## Ag1 Ga1 S2, (110) film, thickness ≈ 8 Å, indices referred to the ordered cell, Te substituted for the outermost S
DFT-HSE06 results
computed smallest direct gap: 2.617 eV

## F2 Sr1, (110) film, ≈8 Å thick, Sr → Ca substitution at the outermost Sr sites
DFT-PBEsol results
computed smallest direct gap: 5.709 eV

## SrSnN2 in P4/nmm, (100) surface, 4.0 Å film
HSE03 results
computed smallest direct gap: 1.257 eV

## 2H-SiC, (11-20)-oriented surface, slab thickness 7.7 Å, H-passivated
HSE06@PBE results
computed smallest direct gap: 4.042 eV
lab value: bulk SiC (cubic, F-43m): smallest direct gap 6.0 eV (300 K)

## matlockite-type CaHBr, sheet, 2 ML
HSE06@PBE results
computed smallest direct gap: 5.529 eV

## InAl2As3 in I-4m2, (100) surface, 8.2 Å film
DFT (LDA) results
computed smallest direct gap: 1.370 eV

## Mo2 O8 Zr1 in P-3m1, No. 164, sheet, 2 ML
HSE06@PBE results
computed smallest direct gap: 5.116 eV

## alpha-HgS, (10-10)-oriented surface, 8.3 Å thick film
DFT-HSE06 results
computed smallest direct gap: 1.978 eV
lab value: bulk HgS (cinnabar (alpha), P3121): band gap 2.1 eV (direct)

## orthorhombic GeSe, sheet, 2 ML
DFT (LDA) results
computed smallest direct gap: 0.921 eV
lab value: GeSe (Pnma): smallest direct gap 1.52 eV (nanostructure, 4 layers, diffuse reflectance)

## Ag1 Cl1 in P63mc, No. 186, (10-10)-oriented surface, 7.3 Å thick film
HSE06@PBE results
computed smallest direct gap: 2.812 eV
lab value: bulk Ag1 Cl1 (Fm-3m): smallest direct gap 5.1 eV (roughly, at an unstated temperature, from the absorption edge)

## Bi1 S2 in C2/m, No. 12
PBE0@PBE results
computed smallest direct gap: 2.554 eV

## zinc-blende InSb in F-43m, No. 216, (110)-oriented surface, 13.8 Å thick film
WC results
computed smallest direct gap: 0.502 eV
lab value: bulk InSb (cubic, F-43m): band gap 0.18 eV (300 K)

## C1 N1 Y1 in C2/m, No. 12
rev-vdW-DF2 results
computed smallest direct gap: 1.253 eV

## periclase (MgO), (001)-oriented surface, 17.0 Å thick film
DFT (LDA) results
computed smallest direct gap: 3.714 eV
lab value: bulk MgO (Fm-3m): band gap 7.8 eV

## In3 P2 Sb1 in I-4m2, No. 119, (100)-oriented surface, 10.8 Å thick film
DFT (LDA) results
computed smallest direct gap: 0.468 eV

## Hf1 O4 Sn1 in P21/c, No. 14
DFT-PBEsol results
computed smallest direct gap: 2.563 eV